First-principles data

crystal & symmetry & case & method & remark & result & experiment \\
\hline
RhCo & Pm$\bar{3}$m & - & PW91 & - & formation energy 0.2 eV per atom & - \\
TiMoTe$_{4}$ & P$\bar{6}$m2 & shear strain of +3% between the [11$\bar{2}$0] and [0001] directions & rev-vdW-DF2 & - & density of states within about 0.2 eV of the Fermi level 0.324 states/eV per atom & - \\
ScPb2NbO6 & Pmm2 & +0.8% uniaxial strain along [010] & MACE-MPA-0 (machine-learned potential) & - & energy relative to the unstrained cell 0.417 meV/atom; uniaxial stress, positive in tension 1.157 GPa & - \\
lanthanum lutetium oxide & P3m1 & at the lattice parameters of LaScO$_{3}$ & PBE & doubtful & mean electron effective mass 1.22 electron masses & - \\
Nb3Sn & Pm-3n & on the lattice of Nb3Ge & rSCAN & - & density of states within about 0.2 eV of the Fermi level 1.273 states/eV per atom & - \\
KLaNBr & R3m & (11$\bar{2}$0) biaxial strain, ε = +1.6% & PET-OMat-S+D3(BJ) (machine-learned potential) & - & volume 25 Å³ per atom & - \\
AsFeNi$_{2}$O$_{6}$ & R3 & - & LDA & - & net magnetic moment 0.5 μB per atom & - \\
tantalum arsenide & P6$_{3}$/mmc & - & PBE & - & volume 18 Å³ per atom & - \\
MgHfOs$_{2}$C$_{4}$ & P4mm & - & PET-OMat-S (machine-learned potential) & without LO-TO splitting & highest zone-center phonon frequency 1201 cm⁻¹ & - \\
CaZn$_{3}$O$_{4}$ & Amm2 & (010) biaxial strain, ε = +2% & rigid-ion Morse (force field) & - & volume 14 Å³ per atom & - \\
barium antimonate & P$\bar{3}$1m & (11$\bar{2}$0) biaxial strain, ε = -2.4% & GLLB-SC & - & calculated band gap 5.6 eV & - \\
WMoS4 & P-6m2 & - & PBE+D3(BJ) & - & lowest optical phonon at the zone centre (negative if imaginary) 32.78 cm⁻¹; mean electronic relative permittivity 12.18; long-wavelength refractive index (mean over directions) 3.489 & - \\
Pb2HfTiO6 & P4mm & - & PBE & - & calculated band gap 2.5 eV & - \\
IrWO$_{5}$ & Amm2 & (001) biaxial strain, ε = +0.8% & PBE & - & net magnetic moment 0.0 μB per atom & - \\
Se$_{3}$Br & - & 2D sheet & PBE & - & work function 5.2 eV & - \\
La$_{3}$TiAl$_{2}$O$_{9}$ & P4/mmm & +2% [110] uniaxial strain & PBE & - & lattice constant a 3.895 Å; lattice constant c 11.53 Å; density 6.293 g/cm³; mean distance to the nearest neighbour 2.074 Å; shortest distance from La to its first shell of neighbours 2.707 Å; longest distance from La to its first shell of neighbours 2.788 Å & - \\
Ga$_{3}$Al$_{2}$PAs$_{4}$ & R3m & - & PBE+D3(BJ) & - & volume 22 Å³ per atom & - \\
Tl$_{5}$Sb$_{4}$Bi & I$\bar{4}$m2 & - & PET-OMAD-S (machine-learned potential) & - & formation energy 0.2 eV per atom & - \\
In3PAsSb & Cm & - & PET-OMat-S (machine-learned potential) & without LO-TO splitting & highest zone-center phonon frequency 287 cm⁻¹ & - \\
alpha-PbO2-type SnO2 & Pbcn & -1.5% uniaxial strain along [100] & rigid-ion Morse (force field) & - & volume 12 Å³ per atom & unstrained SnO2 (P42/mnm): volume = 11.92 Å³/atom (diffraction) \\
Li4NiPdAs4 & C2/m & +1% biaxial strain in the (001) plane & rSCAN & - & density of states within about 0.2 eV of the Fermi level 0.176 states/eV per atom & - \\
Ca$_{2}$TiSnO$_{6}$ & Fm$\bar{3}$m & - & HSE06 & - & calculated smallest direct gap 4.880 eV & - \\
InAlP2 & P-4m2 & -0.8% biaxial strain in the (001) plane & PW91 & - & lowest optical phonon at the zone centre (negative if imaginary) 99.30 cm⁻¹ & - \\
SrVAs$_{2}$ & I4/mmm & - & PBEsol & - & calculated band gap 0.0 eV & - \\
PtFe$_{5}$ & P$\bar{3}$m1 & - & revPBE & - & density of states within about 0.2 eV of the Fermi level 1.033 states/eV per atom; spin polarisation near the Fermi level -43.10 %; largest spin moment on one atom 2.787 μB & - \\
Ga2PAs & P-4m2 & +0.5% biaxial strain in the (100) plane & r2SCAN & - & volume 22 Å³ per atom & - \\
GaAl$_{3}$As$_{4}$ & Amm2 & (100) biaxial strain, ε = -2.4% & GFN1-xTB (tight binding) & without LO-TO splitting & highest zone-center phonon frequency 359 cm⁻¹ & - \\
C15 ZrZn$_{2}$ & Fd$\bar{3}$m & at 6 GPa & PET-MAD-S 1.6 (machine-learned potential) & - & volume 16 Å³ per atom & ZrZn2 (Fd-3m) at ambient pressure: volume = 16.86 Å³/atom (diffraction) \\
Ti$_{3}$GeS$_{4}$O & P$\bar{6}$m2 & - & PBE & - & volume 18 Å³ per atom & - \\
SnSe2O6 & Pa-3 & -0.75% uniaxial strain along [001] & PBEsol & - & volume 16 Å³ per atom & - \\
Y2ScInN4 & R3m & +2.25% shear strain between [1-100] and [0001] & PBEsol & - & mean distance to the nearest neighbour 2.323 Å; shortest distance from Sc to its first shell of neighbours 2.257 Å; longest distance from Sc to its first shell of neighbours 2.356 Å & - \\
Sr$_{2}$HfSnO$_{6}$ & P4/mmm & - & LDA & doubtful: it includes the strain energy of another functional's geometry & formation energy -3.2 eV per atom & - \\